TiMo5Al2 (R-3m, No. 166), neutral Al vacancy (V_Al), 32 atoms/cell
functional: HSE
electronic DOS in a window of about ±0.4 eV centered on the Fermi energy: 0.551 states/eV per atom

Sc2InSe (P63/mmc), (11-20) surface, 5.4 Å film
functional: PET-OMAD-S (machine-learned potential)
surface energy per unit area: 0.99 J/m^2

Mg2Cd5STe6 (Cm, No. 8), neutral Te vacancy (V_Te) (site 1 of 6), 28-atom supercell, referenced to the pure elements
functional: r²SCAN+D4
remark: doubtful: it includes the strain energy of another functional's geometry
E_f: 3.12 eV

Sc3HfCu2 (P4/mmm, No. 123), (110) slab, 6.8 Å thin film
functional: r²SCAN+SOC
electronic DOS in a window of about ±0.2 eV centered on the Fermi energy: 1.199 states/eV per atom

alpha-vanadium pentoxide
functional: RS-DDH
computed largest energy gap near the Fermi level: 3.769 eV
computed occupied-unoccupied gap: 3.769 eV
measured: optical gap = 2.2 eV (orthorhombic, single crystal, optical absorption edge)

ZrSn2S6 (P-31m, No. 162), 2D slab, 2-layer
functional: HISS+SOC
conduction band minimum below the vacuum level: 5.68 eV

tetradymite-type Sb2SeTe2
functional: HSE12s
computed largest energy gap near the Fermi level: 0.357 eV
computed occupied-unoccupied gap: 0.357 eV
measured: band gap = 0.34 eV (296 K, optical transmission)

CaY2Se4 (P2/m, No. 10)
functional: rMS-RPBEl
computed largest energy gap near the Fermi level: 1.494 eV
computed occupied-unoccupied gap: 1.494 eV

YCoAl2 (Cmcm), (001) surface, 7.0 Å film
functional: GGA-PBEsol
surface energy per unit area: 1.75 J/m^2

Zn2TiSnO6 (R3, No. 146)
functional: PET-MAD-S 1.6 (machine-learned potential)
cell volume per atom: 10.7 Å3/atom

Y5PtAu4 (P4/mmm, No. 123), (101) slab, 3.5 Å thin film
functional: r²SCAN
average nearest-neighbor distance: 2.789 angstrom
slab thickness between the outermost nuclei: 2.453 angstrom
shortest interatomic distance d_min: 2.682 angstrom

CaLa2Ni4Ga2 (C2/m, No. 12), Mn at the Ni position (Mn_Ni) (4-fold site), 1 out of 12
functional: SOGGA
remark: doubtful: it includes the strain energy of another functional's geometry
ΔE_sub: 1.30 eV

Zr3As2, (001) slab, t ≈ 10 Å, outermost Zr atoms replaced with Ti
functional: HSEsol
electronic DOS in a window of about ±0.2 eV centered on the Fermi energy: 0.421 states/eV per atom
spin polarization around the Fermi energy: -7.06 %
largest local magnetic moment (spin contribution): 0.928 Bohr magnetons

Zr2HF (P-4m2, No. 115)
functional: GGA-PBEsol
remark: doubtful: the cell and its end members may not have kept one structure
mixing energy relative to ZrH and ZrF in the P42/mmc structure: -49.35 meV atom⁻¹

BaZn5 (Cmcm), Au substituting for Zn (site 2 of 3), 1 in 20
functional: r²SCAN+D4
ΔE_sub: -0.49 eV

BaNi3P2 (C2/m, No. 12)
functional: GGA-PBEsol
lowest Γ-point phonon frequency excluding acoustic modes (imaginary reported as negative): 79.32 cm-1

La3SnO3 (C2/m, No. 12), In at the Sn position (In_Sn), 1 out of 4
functional: GAM
remark: doubtful: the average over energy may be far from the value at the Fermi level itself, and can even change the other way
electronic DOS in a window of about ±0.4 eV centered on the Fermi energy: 0.293 states/eV per atom

PbSnSe2 (P-1), neutral Se vacancy (next to 4 Pb and 2 Sn), 32-atom cell, from the pure elements
functional: SG4
remark: doubtful: it includes the strain energy of another functional's geometry
E_f: 2.11 eV

Ac4CoCl5 (Immm, No. 71), (100) slab, 6.0 Å thin film
functional: r²SCAN+rVV10
surface energy per unit area: 0.66 J/m^2

Cr2Fe5 (I4/mmm, No. 139)
functional: r²SCAN
computed electronic band gap: 0.00 eV

Sc3HfSn2C2 (P3m1), (11-20) surface, 5.0 Å film
functional: HSE
work function Φ: 3.20 eV

TiHf4NbC6 (P3m1, No. 156), P at the C position (P_C) (site 1 of 6), 1 out of 24
functional: r²SCAN+SOC
remark: doubtful
electronic DOS in a window of about ±0.4 eV centered on the Fermi energy: 0.187 states/eV per atom

Ni3Si4 (C2/m), (001) surface, 17.9 Å film
functional: DFT-LDA
computed electronic band gap: 0.00 eV

Pd3Ag13 (Amm2, No. 38), Pt at the Ag position (Pt_Ag) (site 4 of 7), 1 out of 26
functional: HSE
remark: doubtful: it includes the strain energy of another functional's geometry
ΔE_sub: -0.09 eV